Calculated properties

DFT (PBEsol) gives ordered MgSe$_{0.5}$Te$_{0.5}$ (R$\bar{3}$m, #166) a bulk modulus B$_0$ of 57 GPa.
rigid-ion Morse (force field) predicts that Sr$_3$Sc$_4$O$_9$ (R$\bar{3}$, #148) has a bulk modulus B$_0$ of 135 GPa.
PET-OMat-S+D3(BJ) (machine-learned potential) predicts that NbRuBi (F$\bar{4}$3m, #216) has a bulk modulus B$_0$ of 159 GPa.
DFT (PBEsol) gives AlPO4 (Cmcm) a bulk modulus B$_0$ of 127 GPa. Experiment gives AlPO4 (Cmcm) a bulk modulus of 118 GPa.
MACE-MPA-0 (machine-learned potential) predicts that Sr$_2$ZrAlO$_6$ (Fm$\bar{3}$m, #225) has a bulk modulus B$_0$ of 145 GPa.
PET-OMAD-S (machine-learned potential) predicts that Ca$_4$PbTeSe$_4$ (I4/m, #87) has a bulk modulus B$_0$ of 48 GPa.
PET-OMAD-S (machine-learned potential) predicts that Ga$_2$S$_2$Se (Imm2, #44) has a bulk modulus B$_0$ of 32 GPa.
PET-OMAD-S (machine-learned potential) gives HfSi5C6 (R3) a bulk modulus B$_0$ of 194 GPa.
DFT (PBEsol) gives VCrIr$_3$Fe$_3$ (P$\bar{6}$m2, #187) (remark: doubtful) a bulk modulus B$_0$ of 269 GPa.
SevenNet-l3i5 (machine-learned potential) gives MgRh$_2$AgB (P4/mmm, #123) a bulk modulus B$_0$ of 143 GPa.
DFT (PBEsol) gives Mg$_2$ZnHg$_3$Se$_3$Te$_3$ (Cm, #8) a bulk modulus B$_0$ of 44 GPa.
DFT (PBEsol) gives Sr$_2$Au$_2$PAs (P$\bar{6}$m2, #187) a bulk modulus B$_0$ of 68 GPa.
MACE-MPA-0 (machine-learned potential) predicts that NbSi3C4 (P3m1) has a bulk modulus B$_0$ of 171 GPa.
PET-OMAD-S (machine-learned potential) predicts that Cs2Rb2BeP2 (R-3m) has a bulk modulus B$_0$ of 15 GPa.
PET-MAD-S 1.6+D3(BJ) (machine-learned potential) gives SrSiAs2 (I-42d) a bulk modulus B$_0$ of 53 GPa.
DFT (PBEsol) predicts that CuZnAs (P6$_3$mc, #186) has a bulk modulus B$_0$ of 82 GPa.
HSE12s gives TiIn$_3$ (I4/mmm, #139) a bulk modulus B$_0$ of 84 GPa.
DFT (PBEsol) predicts that ZnHgSeTe (Cm, #8) has a bulk modulus B$_0$ of 49 GPa.
SevenNet-l3i5 (machine-learned potential) gives ZrRuAuZn (Pmmm, #47) a bulk modulus B$_0$ of 158 GPa.
MACE-MPA-0 (machine-learned potential) predicts that MgTi$_2$C (R3m, #160) has a bulk modulus B$_0$ of 107 GPa.
DFT (PBEsol) predicts that RbSnAs (R3m, #160) has a bulk modulus B$_0$ of 27 GPa.
DFT (PBEsol) predicts that Hg$_3$SSe$_2$ (C2/c, #15) has a bulk modulus B$_0$ of 20 GPa.
DFT (PBEsol) predicts that W5Ru3 (Pm) has a bulk modulus B$_0$ of 320 GPa.
DFT (r2SCAN) gives Co$_2$AlSi$_2$ (P$\bar{3}$m1, #164) a bulk modulus B$_0$ of 198 GPa.
Stillinger-Weber (force field) gives HgZnS2 (I-42d) a bulk modulus B$_0$ of 75 GPa.
SevenNet-l3i5 (machine-learned potential) predicts that GaB$_2$P$_2$Sb (P3m1, #156) has a bulk modulus B$_0$ of 88 GPa.
DFT (PBEsol) predicts that CsInS$_2$ (I$\bar{4}$m2, #119) has a bulk modulus B$_0$ of 35 GPa.
MACE-MPA-0 (machine-learned potential) predicts that ordered IrIn$_{0.5}$Al$_{0.5}$ (P4/mmm, #123) has a bulk modulus B$_0$ of 221 GPa.
PET-OMat-S (machine-learned potential) predicts that Cd$_5$SSe$_3$Te (Imm2, #44) has a bulk modulus B$_0$ of 44 GPa.
PET-MAD-S 1.6+D3(BJ) (machine-learned potential) gives K$_2$NaLiSSe (Pmm2, #25) a bulk modulus B$_0$ of 28 GPa.
DFT (PBEsol) gives ScGaAl2N4 (Pmm2) a bulk modulus B$_0$ of 181 GPa.
DFT (r2SCAN) gives Ge$_3$PbC$_4$ (Pm, #6) (remark: doubtful: the cell is unstable against strain in DFT) a bulk modulus B$_0$ of 69 GPa.